First-principles data

At the HSE06 level, Zn8CdSe9 (Cm) (close pair) shows a calculated widest band gap in the vicinity of the Fermi level of 2.109 eV, a calculated electronic gap between occupied and empty levels of 2.109 eV and a defect pairing energy (negative when pairing is favourable) of 0.068 eV.
According to BLYP, LaCaAu2Ga2 (C2/m) has a calculated band gap Eg of 0.00 eV.
According to RS-DDH, Ga1 La1 N2 (P3_121, no. 152) has a calculated band gap Eg of 3.75 eV.
At the HSE06 level, a neutral Nb interstitial in TaNbMo2P4 (P3m1) (48-atom cell, from the pure elements) (remark: doubtful: it includes the strain energy of another functional's geometry) shows a formation enthalpy of 5.96 eV.
At the MACE-MPA-0 (machine-learned potential) level, CaPtAl (P4/nmm) shows an enthalpy of formation of -0.98 eV/atom.
At the MACE-MPA-0 (machine-learned potential) level, In3 N2 P1 (Imm2, no. 44) shows an atomic volume of 18.7 Å³/atom.
At the MACE-MPA-0 (machine-learned potential) level, Cu1 Mg3 Sc4 (P4/mmm, no. 123) (remark: without LO-TO splitting) shows a highest Γ-point phonon frequency of 228 1/cm.
According to r2SCAN, a hydrogen dopant on an oxygen site (site 1 of 4) in Ga1 La3 O6 (Cmc2_1, no. 36) (1-in-24 replacement) has a total spin moment ms of the cell of 1 μ_B and a largest on-site spin moment of 0.087 μ_B.
According to PBEsol, the Co1 Eu1 Ge3 (100) surface (I4mm, no. 107) (film 4.2 angstroms in thickness) has a D(E) averaged from about 0.2 eV below to about 0.2 eV above EF of 1.484 states/eV per atom and a largest on-site spin moment of 6.766 μ_B.
According to PBEsol, Al4 Cr3 Mn4 Mo4 W1 (P-43m, no. 215) has a magnetization M of 0.49 Bohr magnetons per atom.
At the PBEsol level, Ag5 Lu1 (C2/m, no. 12) shows an atomic volume of 18.0 Å³/atom.
According to PET-OMat-S (machine-learned potential), Cr1 Rh1 Ti2 (P4/mmm, no. 123) has an atomic volume of 14.3 Å³/atom.
At the r2SCAN level, the La2 Pt1 Sn2 (010) surface (C2/m, no. 12) (film 4.6 angstroms in thickness) shows a vacuum work function of 2.94 eV.
According to HISS, a sheet of antimony sulfide (P2_1/c, no. 14) (1-layer-thick film) has a calculated smallest valence-to-conduction band gap at the same k-point of 3.287 eV. When bulk Sb2S3 (Pnma) is measured, the smallest direct gap is 1.72 eV (single crystal, optical absorption).
According to vdW-DF3-opt1, B20 RuGe (P213) has a calculated electronic gap between occupied and empty levels of 0.129 eV.
At the GW (G₀W₀@PBE) level, the Ba2 Se1 Te1 (001) surface (Pmmn, no. 59) (film 9.6 angstroms in thickness) shows a calculated band gap Eg of 3.01 eV.
According to HSE06, the (11-20) surface of Cr2InCl6 (P-31m) (12.4 Å film) has a largest on-site spin moment of 3.552 μ_B.
According to PBEsol, C1 N2 Ti3 (Cmcm, no. 63) has an enthalpy of formation of -1.62 eV/atom.
According to BEEF-vdW, neutral tantalum on the tungsten site (8-fold site) in Mo4 Ta1 W2 (I4mm, no. 107) (supercell size: 35 atoms) has a D(E) averaged from about 0.4 eV below to about 0.4 eV above EF of 0.474 states/eV per atom.
At the HSE06 level, the (10-10) surface of TaReSi (P-62m) (5.9 Å film) shows a calculated band gap Eg of 0.00 eV. Measurements on bulk TaReSi (Ima2) find a band gap of 0 eV (a metal, no gap).
At the r²SCAN+SOC level, an yttrium dopant on a barium site in Ba1 Ca2 Mg1 (C2/m, no. 12) (1-in-8 replacement) (remark: doubtful: it includes the strain energy of another functional's geometry) shows a substitution energy E_sub of 0.18 eV.
According to HISS, L12-ordered CrPt3 has a D(E) averaged from about 0.2 eV below to about 0.2 eV above EF of 0.760 states/eV per atom, a degree of spin polarisation around EF of 55.35 % and a largest on-site spin moment of 3.599 μ_B. When CrPt3 (Pm-3m) is measured, the ordered moment is 2.88 μB (for Cr, polarized neutron diffraction).
At the MACE-MPA-0 (machine-learned potential) level, Al3 N8 Sc5 (R-3m, no. 166) shows a C44 of 133.8 GPa and a Hill-averaged Poisson ratio of 0.231.
At the PET-MAD-S 1.6 (machine-learned potential) level, Pt1 Ta8 (Fmmm, no. 69) shows a min. optical phonon freq. at Γ (imag. as negative) of 70.54 1/cm.